First-principles data

| crystal | space group | system | functional | remark | result | experiment |
|---|---|---|---|---|---|---|
| In4As3P | P-43m | +0.75% uniaxial strain along [001] | PBE | - | density 5.176 g/cm3; nearest-neighbor distance averaged over all atoms 2.628 Å; shortest In–neighbor distance in the first coordination shell 2.605 Å; longest center-to-vertex distance in the In coordination polyhedron 2.667 Å; average lateral strain -0.272 % | - |
| ordered AlTa0.5Nb0.5O4 | Cm, no. 8 | - | PBE | doubtful | hole effective mass (harmonic mean over directions) 1.311 m₀ | - |
| Au3In2Sn | C2/m, no. 12 | - | PBEsol | - | cell length a 8.252 Å; b lattice parameter 5.331 Å; c-axis length 6.141 Å; density 12.49 g/cm3; nearest-neighbor distance averaged over all atoms 2.742 Å; conventional unit cell angle β 112.3 degrees | - |
| ScNbO4 | P-4m2, no. 115 | - | r²SCAN | - | calculated band-gap energy 2.27 eV | ScNbO4 (P2/c): optical gap = 4.8 eV (from a fit with excitons, not a Tauc plot, at room temperature, by diffuse reflectance, on a powder) |
| MnCo2Pd | P4mm, no. 99 | - | PBEsol | - | net magnetic moment μ 1.85 μ_B/atom | - |
| WZrS2Te2 | Pm, no. 6 | - | PBE+D3(BJ) | - | cell length a 6.160 Å; b lattice parameter 3.403 Å; c-axis length 13.49 Å; density 7.027 g/cm3; nearest-neighbor distance averaged over all atoms 2.585 Å; conventional unit cell angle β 96.55 degrees | - |
| ordered AgGaSe0.5S0.5Te | - | nanosheet, on the lattice of In2Ga2SeSTe2 | PBE | - | nearest-neighbor distance averaged over all atoms 2.411 Å; vertical height h between the lowest and highest atoms 4.090 Å; ⟨d_NN⟩ (Ag site, 4-fold coordination) 2.681 Å | - |
| LaPd2P2 | I4/mmm | - | WC | - | DOS near E_F (about ±0.2 eV) 0.302 states/eV per atom | - |
| Ag3AsSe3 | R3c, no. 161 | -2% biaxial strain in the (0001) plane | r2SCAN+D4 | - | hole effective mass (harmonic mean over directions) 0.501 m₀ | - |
| ordered Ti0.5Zr0.5Ge | Cmmm, no. 65 | at 5 GPa | PBE | - | mean atomic volume 17.0 A^3/atom | - |
| HfZrTiO6 | P3m1, no. 156 | - | CHGNet 0.3.0 (machine-learned potential) | - | lowest ω_opt(Γ) (< 0 if imaginary) -163.0 cm^-1 | - |
| InN | P63/mmc, no. 194 | - | r2SCAN+rVV10 | doubtful | VRH shear modulus G 49.68 GPa; aggregate Young's modulus Y (VRH) 136.3 GPa; Poisson's ratio (Voigt–Reuss–Hill average) 0.372 | - |